DFT results

Compound; Symmetry; System; experiment; Theory; Remark; Average volume per atom [Å³ per atom]
CClN; I4mm, no. 107; at 4 GPa; CClN (Pmmn) at ambient pressure: volume 21.63 Å³/atom (diffraction); PET-OMat-S+D3(BJ) (machine-learned potential); -; 17.6
SrOs2O6; P63/mcm; -; -; SCAN; -; 14.0
HfFeGa2; Cmcm, no. 63; -; HfFeGa2 (Pnma): volume 15.50 Å³/atom (diffraction); HSE06; doubtful; 16.2
MnPt3; P63/mmc, no. 194; -; MnPt3 (Pm-3m): volume 14.80 Å³/atom (diffraction); PET-OMat-S (machine-learned potential); -; 15.2
tetragonal Mo5Si3; I4/mcm; at 4 GPa; Mo5Si3 (I4/mcm) at ambient pressure: volume 14.17 Å³/atom (diffraction); PBEsol; -; 13.8
TaGeW2Si2; Amm2, no. 38; at 15 GPa; -; HSE06; -; 14.1
ordered W0.25Mo0.75S1.5Se0.5; Imm2, no. 44; -; -; rev-vdW-DF2; -; 18.6
Fe2Mn; Cmcm, no. 63; -; -; LDA; -; 9.7
Ba3MoN3; Cmcm, no. 63; -; -; r2SCAN; -; 22.4
Pd3NiAu2; P4/mmm, no. 123; -; -; PBEsol; -; 14.7
PbCaSn2O6; P4/mmm, no. 123; -; -; PBEsol; -; 13.3
TiPtAg2; P21/m, no. 11; -; -; EAM (force field); -; 16.6